First-principles data

PdNi9Al2 (space group P4/mmm), -3% biaxial strain in the (001) plane by PET-OMat-S (machine-learned potential) => energy relative to the unstrained cell 15.58 meV/atom, mean in-plane stress, positive in tension -7.871 GPa
LaH3O3 (space group P63) by PBE (remark: doubtful) => volume 10.5 Å³ per atom
MnS (space group No. 194) by r2SCAN (remark: doubtful) => density of states within about 0.2 eV of the Fermi level 0.051 states/eV per atom
B2 CoAl by PBEsol => volume 11.2 Å³ per atom
InGaO3 (space group No. 155) by HSEsol => theoretical smallest direct gap 3.387 eV [experiment: InGaO3 (β-Ga2O3 type, C2/m): band gap 3.3 eV (approximate)]
hcp Co (space group P63/mmc) by LDA (VWN) => net magnetic moment 1.53 μB per atom [experiment: saturation moment per atom 1.72 μB (bulk)]
MgZnAsF (space group No. 156), under 6 GPa pressure by SevenNet-0 (machine-learned potential) => lowest optical phonon at the zone centre (negative if imaginary) -76.75 cm⁻¹
hexagonal ZnSe, biaxial ε∥ = +1.2%, (10-10) plane by Stillinger-Weber (force field) (remark: without LO-TO splitting) => highest zone-center phonon frequency 334 cm⁻¹ [experiment: unstrained ZnSe (zinc blende, F-43m): highest zone-centre phonon 205 cm⁻¹ (powder, 300 K, Raman scattering)]
Zr2Ge2PI (space group No. 99) by PBE => volume 21.0 Å³ per atom
K6BiAs (space group P4/mmm) by PBEsol => formation energy -0.32 eV per atom
Hf2TaNbC4 (space group C2/m), -0.5% biaxial strain in the (001) plane by PBE => theoretical band gap 0.00 eV
TiNbSi4 (space group No. 22), -0.8% uniaxial deformation along [100] by PBEsol => volume 14.0 Å³ per atom
Ge2ZrTiO6 (space group No. 25), under 6 GPa pressure by PBEsol => longest distance from Ti to its first shell of neighbours 1.717 Å, change in volume -5.580 %
B32 LiAl, biaxial ε∥ = -1.5%, (001) plane by PBEsol => volume 15.5 Å³ per atom
GaAl2P3 (space group No. 156) by LDA => mean electron effective mass 0.33 electron masses
GeSiAs2Cl2 (space group No. 25) by r²SCAN+D3(BJ) => lattice constant a 3.630 Å, lattice constant b 3.692 Å, lattice constant c 11.39 Å, density 3.497 g/cm³, mean distance to the nearest neighbour 2.335 Å
ScFeCl6, freestanding sheet, biaxial in-plane strain ε = +1% by PBEsol => electron affinity 6.63 eV
CdSn3S3Te (space group No. 25) by PET-OMat-S (machine-learned potential) => volume 26.3 Å³ per atom
O3-type NaCrS2 (space group R-3m) by B3LYP => net magnetic moment 0.75 μB per atom
BaSrTi2O6 (space group Amm2), -1% biaxial strain in the (010) plane by PBEsol => hole mass (harmonic mean over directions) 1.172 m_e, energy relative to the unstrained cell 2.893 meV/atom, mean in-plane stress, positive in tension -3.696 GPa
TaNbC (space group No. 156) by PBE => density of states within about 0.2 eV of the Fermi level 0.289 states/eV per atom, mean Fermi velocity 3.269 10⁵ m/s
MoO2Se (space group P4/mmm) by PBE => density 4.712 g/cm³, mean distance to the nearest neighbour 2.055 Å, lattice constant a 3.776 Å, lattice constant c 5.114 Å, mean distance from the Mo site to its 4 nearest neighbours 1.888 Å
WMo3 (space group P2/m), +4.5% uniaxial strain along [100] by rVV10 => density of states within about 0.2 eV of the Fermi level 0.595 states/eV per atom, mean Fermi velocity 6.504 10⁵ m/s, energy relative to the unstrained cell 26.34 meV/atom, uniaxial stress, positive in tension 11.35 GPa
cubic SrTiO3 by AM05 => volume 11.9 Å³ per atom [experiment: volume 11.91 Å³/atom (diffraction)]